First-principles data

## Sr2In2O2Te3 (C2/m)
HISS results
CBM effective mass: 0.89 m_0

## Zn2CdS2Se (C222)
r²SCAN results
mean atomic volume: 20.2 A^3/atom

## In2CO (I-42d)
HSE06 results
mean atomic volume: 16.3 A^3/atom

## D019 Co3W (P6_3/mmc), biaxially strained by -3% in the (0001) plane
PBEsol results
lowest ω_opt(Γ) (< 0 if imaginary): 111.4 cm⁻¹

## AlIn5N6 (P3m1)
HSE06 results
calculated electronic band gap: 1.07 eV

## Heusler ZrPd2Al (Fm-3m), +2% biaxial strain in the (001) plane
HSE06 results
remark: doubtful: the k-mesh, or the interpolation on it, may be too coarse
near-Fermi-level density of states (DOS, window half-width ≈ 0.2 eV): 0.510 states/eV per atom

## Sr2MgSb2 (Cmc21), -2.4% uniaxial strain along [001]
AM05 results
calculated E_g^dir: 0.883 eV

## AgYSe2 (P-42_1m)
PBEsol results
elastic stiffness coefficient c13: 43.91 GPa
elastic stiffness coefficient c33: 76.48 GPa
elastic stiffness coefficient c44: 30.22 GPa
polycrystalline Poisson's ratio ν (Hill average): 0.288
longitudinal sound speed in the polycrystalline material: 3.908 km s⁻¹
polycrystalline shear wave velocity: 2.131 km s⁻¹

## Ir2LaB2C (I4/mmm)
HSE06 results
remark: without LO-TO splitting
top zone-centre optical mode: 1198 cm⁻¹

## LiAuK2S2 (C2/m)
EV93 results
hole effective mass (harmonic mean over directions): 1.739 m_0

## Mn3Si (P63/mmc), on the lattice of Mn3Ge
r²SCAN results
remark: doubtful
lowest ω_opt(Γ) (< 0 if imaginary): 101.1 cm⁻¹

## ZrAu2Zn (Fm-3m)
HSEsol results
mean atomic volume: 17.4 A^3/atom

## VTaHf2C4 (I4/mmm)
r²SCAN results
mean atomic volume: 11.3 A^3/atom

## Pb2SrTl2Se4 (C2/m)
r²SCAN results
remark: without LO-TO splitting
top zone-centre optical mode: 169 cm⁻¹

## Nb3Rh2Pt (P4/mmm)
PBEsol results
mean atomic volume: 15.5 A^3/atom

## Zn2GeSiSbAs3 (P1)
PBEsol results
bulk modulus: 66 GPa

## Ca2SrN2 (P-3m1)
SevenNet-0 (machine-learned potential) results
bulk modulus: 72 GPa

## Pt8Mn (I4/mmm)
HISS results
near-Fermi-level density of states (DOS, window half-width ≈ 0.2 eV): 0.408 states/eV per atom
spin polarisation of the electronic states near the Fermi level: -16.46 %
maximum local spin moment: 4.386 μB

## Fe3TiTaSc (I4/mmm)
r2SCAN+rVV10 results
mean atomic volume: 13.7 A^3/atom

## Ga2AgZr (P4/mmm), P = 6 GPa
PET-OMAD-S (machine-learned potential) results
remark: without LO-TO splitting
top zone-centre optical mode: 238 cm⁻¹

## Y2H2O2SeS (Pm)
r²SCAN results
lowest ω_opt(Γ) (< 0 if imaginary): 43.38 cm⁻¹
one-third of the trace of the high-frequency dielectric tensor: 4.111
isotropically averaged refractive index n(λ → ∞): 2.028

## GaPdPt2 (Fmmm)
HSE06 results
mean atomic volume: 14.8 A^3/atom

## GdSnAl3 (I4mm), on the lattice of GdGaAl3
r²SCAN results
remark: without LO-TO splitting
top zone-centre optical mode: 422 cm⁻¹

## AlTlO2 (P6_3/mmc)
r²SCAN results
mean atomic volume: 12.5 A^3/atom
expt.: AlTlO2 (R-3m): volume = 14.90 Å³/atom (diffraction)